DFT results

crystal & symmetry & case & lab value & method & remark & result \\
\hline
In3Al2GaAs3Sb3 & P31m & - & - & HSE & - & volume 28.6 Å^3/atom \\
Hg₂SnGeP₄ & I4̄ & - & - & r²SCAN & - & calculated energy gap 0.18 eV \\
Zr₂S₃ & P3̄1c & neutral interstitial Zr (Zrᵢ), zirconium-rich, 40 atoms/cell & - & r²SCAN & - & formation enthalpy -0.70 eV \\
beta-BiTaO₄ & - & Bi-site Sb (Sb_Bi) (site 2 of 2), 1-in-4 replacement & undoped BiTaO4 (P-1): band gap = 3.06 eV (powder, UV-vis diffuse reflectance) & r²SCAN & - & calculated largest energy gap near the Fermi level 3.295 eV; calculated energy gap between occupied and unoccupied states 3.295 eV \\
Sc2GeS & R-3m & - & - & GGA-PBEsol & - & volume 18.6 Å^3/atom \\
K2PdSe2 & Cmc21 & - & - & GGA-PBEsol & - & G_Hill 11.49 GPa; VRH Young's modulus 30.55 GPa; Hill-averaged Poisson ratio 0.330; polycrystalline longitudinal elastic wave velocity v_l 3.293 km s⁻¹; transverse acoustic velocity v_T in polycrystalline form 1.659 km s⁻¹; elastic Debye temperature θ_D 184.0 K \\
Pd₇Au & Fm3̄m & Pd-site Ni (Ni_Pd) (next to 2 Au and 10 Pd), 1-in-28 replacement & - & GGA-PBEsol & - & a-axis length 7.788 angstrom; doped-site bond distance d_avg, averaged over the 12 nearest neighbours 2.719 angstrom; lattice volume change on a per-atom basis -0.676 % \\
TaIrZn2 & I-4m2 & (100) surface, 10.4 Å film & - & r²SCAN & - & work function Φ 4.77 eV \\
BaAg₂Sb₂ & Cmme & Ba-site La (La_Ba), 1-in-6 replacement & - & PET-OMat-S (machine-learned potential) & - & substitutional energy 0.24 eV \\
NiAuAgIn₂ & P3m1 & (112̄0) surface plane, 8.8 Å thick film & - & HSE & - & calculated energy gap 0.00 eV \\
In₄Ga₂PAs₅ & C2 & In-site Ti (Ti_In) (next to 3 As and 1 P), 1-in-12 replacement & - & HSE & - & calculated energy gap between occupied and unoccupied states 0.950 eV; net spin magnetic moment per cell 1 Bohr magnetons; max. atomic spin moment m_s 0.867 Bohr magnetons \\
Cu₂SiSSe₂ & Cmc2₁ & (100) surface plane, 17.0 Å thick film & - & HSE & - & calculated energy gap 2.30 eV \\
Zr₆Bi₂SbO₆ & Fmmm & - & - & r²SCAN & - & average distance between Sb and its 22 nearest neighbours 3.442 angstrom \\
Sr4SbP2 & I-42d & As substituting for Sb, 1 in 4 & - & GGA-PBEsol & - & substitutional energy -0.35 eV \\
CaPt₆B₂ & P6/mmm & (101̄1) surface plane, 3.6 Å thick film & - & r²SCAN & - & work function Φ 4.89 eV \\
W₂MoGe₃Si₃ & I4mm & (110) surface plane, 9.2 Å thick film & - & HSE & doubtful: it includes the strain energy of another functional's geometry & surface energy 2.24 J/m2 \\